First-principles data

DFT-r2SCAN gives Ba2MgCu2 (Immm) a largest atomic moment of 0.03 μB, a magnetisation of 0.02 T, a size of the spin polarisation at Fermi level of 13 % and a lead of parallel spins over the best other order of 4 meV per magnetic atom.
DFT-r2SCAN predicts that the (0001) surface of CaAcAl (P63/mmc) has a surface energy of 0.82 J/m².
DFT-r2SCAN gives ZrReSi (P-62m) a density of 10.57 g/cm³, an energy above competing phases of -155 meV/atom, a cohesive energy of 6.74 eV/atom and a states at Fermi level of 0.24 per eV per atom.
DFT-r2SCAN predicts that Ga4GeSi3O14 (P1) (without spin polarization) has a density of 4.40 g/cm³ and a cohesive energy of 5.49 eV/atom.
DFT-HSE06 gives BaSnO3 (R-3) a calculated band gap of 4.48 eV. When BaSnO3 (Pm-3m) is measured, the band gap is 3.15 eV (powder, diffuse reflectance).
r²SCAN+rVV10 predicts that Mn2RhTe6 (C2/m) has a volume of 25.6 Å³ per atom.
r²SCAN+D4 gives Lu2O2S (lutetium oxysulfide) (P-3m1) a shear modulus of 78 GPa and a Young's modulus of 196 GPa.
r²SCAN+rVV10 predicts that Sc4Sb2O (I4/mmm) has a bulk modulus of 94 GPa.